{"compound": "Pd2SnSe3", "space_group": "P-3m1", "method": "r2SCAN+rVV10", "volume [Å³ per atom]": 20.8}
{"compound": "LaPdSiH", "space_group": "P4/nmm", "method": "HSE06", "calculated band gap [eV]": 0.00}
{"compound": "Bi3ScSe6", "space_group": "R-3", "system": "(21-34) surface", "method": "r2SCAN+rVV10", "surface energy [J/m²]": 0.47}
{"compound": "B2 PtSc", "space_group": "Pm-3m", "measured": "formation enthalpy -209.6 kJ/mol", "method": "r2SCAN", "formation energy [eV per atom]": -1.31}
{"compound": "Ag2CaRbTe4", "space_group": "I4mm", "method": "r2SCAN", "volume [Å³ per atom]": 30.4}
{"compound": "Mg14CdBi", "space_group": "P-6m2", "method": "r2SCAN", "bulk modulus [GPa]": 42}
{"compound": "In3MgSc5", "space_group": "P63/mcm", "method": "PBEsol", "net magnetic moment [μB per atom]": 0.00}
{"compound": "Ho3O7Os", "space_group": "C2221", "method": "HSE06", "remark": "4f levels left out", "calculated least direct gap [eV]": 2.38, "calculated band gap with spin-orbit coupling [eV]": 1.98}
{"compound": "Co4InO8", "space_group": "F-43m", "method": "r2SCAN+U", "formation energy [eV per atom]": -1.20}
{"compound": "Li6NbTaTe8", "space_group": "P-4m2", "system": "(001) face", "method": "r2SCAN", "remark": "may be polar", "surface energy [J/m²]": 0.32}
{"compound": "eta-OPd2Zr4", "system": "wavelength: 633, thickness: 10", "method": "PBEsol", "mean absorption of a small sphere in water from 400 to 700 nm [μm² per μm³]": 14.1, "mean absorption of a small sphere in water from 700 to 1350 nm [μm² per μm³]": 5.1, "mean ε2 of the transitions between bands from 800 to 2500 nm": 40.9}
{"compound": "Ca3MgO", "space_group": "Pm-3m", "system": "(211) face", "method": "r2SCAN", "work function [eV]": 2.80}
{"compound": "Ag2GeHgO4", "space_group": "Fmm2", "system": "(010) face", "method": "r2SCAN", "surface energy [J/m²]": 0.47}
{"compound": "Co12Mn5Y2", "space_group": "R-3m", "method": "r2SCAN", "largest atomic moment [μB]": 3.53, "magnetisation [T]": 1.64, "size of the spin polarisation at Fermi level [%]": 31, "lead of parallel spins over the best other order [meV per magnetic atom]": 34}
{"compound": "CrO7P2", "space_group": "P21", "system": "start: HSE06", "method": "DFT (HSE06)", "band gap of the HSE06 run from which G0W0 starts [eV]": 2.09}
{"compound": "Cd5Li2O5", "space_group": "C2/m", "method": "Boltzmann equation in r2SCAN", "share of the lattice thermal conductivity that is tunnelling between modes at 300 K by the Boltzmann equation in r2SCAN [%]": 12.73, "mean width of the phonons, as a share of their frequency, in r2SCAN at 300 K [%]": 5.6}
{"compound": "CuIn3P2Te2", "space_group": "P-4m2", "method": "r2SCAN with spin-orbit coupling", "share of Rashba's pattern in the conduction edge's spins in r2SCAN [%]": 0.00, "share of the conduction edge's spins on one axis in r2SCAN [%]": 50, "overall share of the conduction edge's spins on one axis in r2SCAN [%]": 50, "valley splitting of the valence edge in r2SCAN [meV]": 0.000}
{"compound": "Na2S3Si", "space_group": "Cmc21", "method": "r2SCAN", "net magnetic moment [μB per atom]": 0.00}
{"compound": "monoclinic perovskite BiO3Sc", "method": "HSE06", "calculated least direct gap [eV]": 4.18, "density [g/cm³]": 7.26, "energy above competing phases [meV/atom]": 36}
{"compound": "O5Ta2", "space_group": "Pmmn", "method": "r2SCANh", "net magnetic moment [μB per atom]": 0.00}
{"compound": "GeO5Y2", "space_group": "C2/c", "system": "(10-1) face", "method": "r2SCAN", "surface energy [J/m²]": 1.01}
{"compound": "CuLa2Pd", "space_group": "Amm2", "method": "Meep, on r2SCAN", "wire-grid extinction ratio at 193 nm [dB]": 10.0, "wire-grid transmittance at 193 nm [%]": 24}
{"compound": "InLuO3", "space_group": "Ibca", "system": "temperature: 300", "method": "Boltzmann equation in r2SCAN", "mean lattice thermal conductivity in r2SCAN at 300 K [W/(m K)]": 10.4, "lattice thermal conductivity in its worst direction at 300 K by the Boltzmann equation in r2SCAN [W/(m K)]": 9.73, "ratio of the best direction's lattice thermal conductivity to the worst's at 300 K by the Boltzmann equation in r2SCAN": 1.13, "mean width of the phonons, as a share of their frequency, at 300 K by the Boltzmann equation in r2SCAN [%]": 1.76, "share of the lattice thermal conductivity that is tunnelling between modes at 300 K by the Boltzmann equation in r2SCAN [%]": 6.24}
{"compound": "As4Ga4HgS", "space_group": "R3m", "method": "HSE06 with spin-orbit coupling where it matters, at 300 K", "density-of-states mass of the electrons in HSE06 [mₑ]": 0.07}
{"compound": "Cd2Te3Zn", "space_group": "Cc", "system": "temperature: 900, bands: hse06, carriers: holes, doping: 19", "method": "r2SCAN's bands fitted to HSE06's (without spin-orbit coupling)", "band gap of the bands used, in HSE06 [eV]": 1.76}
{"compound": "Bi2SbTe3", "space_group": "P-3m1", "method": "r2SCAN+rVV10, harmonic", "root-mean-square displacement of Sb along one axis at 298 K by r2SCAN with dispersion forces [Å]": 0.1209}
{"compound": "Al2C3N6", "space_group": "R-3c", "method": "DD-RSH-CAM", "calculated excess of the least direct gap over the band gap by DD-RSH-CAM [eV]": 0.02}
{"compound": "LuO9P3", "space_group": "Cc", "method": "HSE06", "calculated least direct gap [eV]": 7.66, "calculated band gap with spin-orbit coupling [eV]": 7.64}
{"compound": "AlGa2InO6", "space_group": "C2/c", "method": "r2SCAN", "net magnetic moment [μB per atom]": 0.00}
{"compound": "calcium-ferrite-type CaGa2O4", "space_group": "Pnma", "system": "gap: HSE06, wavelength: 589, thickness: 500", "method": "r2SCAN with independent particles and HSE06's gap, at 589 nm", "refractive index at 589 nm, if that lies below the direct gap": 1.934, "birefringence at 589 nm, if that lies below the direct gap": 0.026}
{"compound": "Sc5Si4", "space_group": "P41212", "method": "r2SCAN", "formation energy [eV per atom]": -0.83}
{"compound": "CrFO", "space_group": "Pmn21", "method": "r2SCAN+U", "remark": "without scattering by spins", "lattice thermal conductivity along a at 300 K by the Boltzmann equation in r2SCAN+U [W/(m K)]": 28.85, "lattice thermal conductivity along b at 300 K by the Boltzmann equation in r2SCAN+U [W/(m K)]": 17.72, "lattice thermal conductivity along c at 300 K by the Boltzmann equation in r2SCAN+U [W/(m K)]": 17.54, "lattice thermal conductivity in its best direction at 300 K by the Boltzmann equation in r2SCAN+U [W/(m K)]": 28.85, "mean lattice thermal conductivity with one isotope of each element at 300 K by the Boltzmann equation in r2SCAN+U [W/(m K)]": 21.62}